GGA-PBE gives Zr2SiGe [No. 31] a density of states N(E) averaged over approximately EF ± 0.2 eV of 0.243 states/eV per atom.
GGA-PBE predicts that the MnNbGe4 (100) surface [No. 12] (4.2 Å film) has a density of states N(E) averaged over approximately EF ± 0.2 eV of 0.745 states/eV per atom, a spin polarization P close to the Fermi level of 0.49 % and a largest local spin magnetic moment μ_spin of 2.917 μ_B.
GGA-PBE gives the VTiC2 (10-10) surface [No. 166] (3.5 Å film) a density of states N(E) averaged over approximately EF ± 0.2 eV of 0.423 states/eV per atom.
PW91 predicts that the S-phase Al2CuMg (001) surface (7.1 Å film) has a density of states N(E) averaged over approximately EF ± 0.2 eV of 0.375 states/eV per atom.
r2SCAN meta-GGA gives the (001) surface of Ag [Fm-3m] (4.0 Å film) a density of states N(E) averaged over approximately EF ± 0.2 eV of 0.302 states/eV per atom.
PBE+D3(BJ) predicts that a sheet of SnMoS4 [Pmmn] (1 layer) has a density of states N(E) averaged over approximately EF ± 0.2 eV of 0.355 states/eV per atom.
DFT-LDA predicts that the Ta2CN (11-20) surface [No. 156] (4.8 Å film) has a density of states N(E) averaged over approximately EF ± 0.2 eV of 0.395 states/eV per atom.
PBE+SOC predicts that a (110)-oriented slab of ZrRu (about 11 Å thick, with Pt for the outermost Ru) has a density of states N(E) averaged over approximately EF ± 0.2 eV of 0.444 states/eV per atom.
GGA-PBEsol gives the ThCr2Si2-type Ba122 (100) surface (9.8 Å film) (remark: doubtful) a density of states N(E) averaged over approximately EF ± 0.2 eV of 1.084 states/eV per atom.
vdW-DF-cx gives CoB [Pnma] (remark: doubtful) a density of states N(E) averaged over approximately EF ± 0.2 eV of 0.170 states/eV per atom.
GGA-PBE predicts that the (001) surface of WMo2 [Fmmm] (6.7 Å film) has a density of states N(E) averaged over approximately EF ± 0.2 eV of 0.940 states/eV per atom.
GGA-PBE gives the LaSbTe (100) surface [No. 129] (11.1 Å film) (remark: doubtful) a density of states N(E) averaged over approximately EF ± 0.2 eV of 0.510 states/eV per atom.
GGA-PBEsol gives the CrPAs (100) surface [No. 12] (14.6 Å film) (remark: doubtful) a density of states N(E) averaged over approximately EF ± 0.2 eV of 0.489 states/eV per atom.
DFT-LDA predicts that tetrataenite (FeNi) has a density of states N(E) averaged over approximately EF ± 0.2 eV of 0.608 states/eV per atom, a ⟨vF⟩ of 4.830 10⁵ m/s, a spin polarization P close to the Fermi level of -46.29 % and a largest local spin magnetic moment μ_spin of 2.709 μ_B. Experimentally, FeNi (alloy, Fm-3m) has an ordered moment of 2.6 μB (for Fe, neutron diffuse scattering).
GGA-PBEsol predicts that the (100) surface of FeCoPd [I4mm] (5.8 Å film) has a density of states N(E) averaged over approximately EF ± 0.2 eV of 0.853 states/eV per atom, a spin polarization P close to the Fermi level of -62.22 % and a largest local spin magnetic moment μ_spin of 2.991 μ_B.
GGA-PBE gives Pb4InTe5 [No. 139] a density of states N(E) averaged over approximately EF ± 0.2 eV of 0.159 states/eV per atom.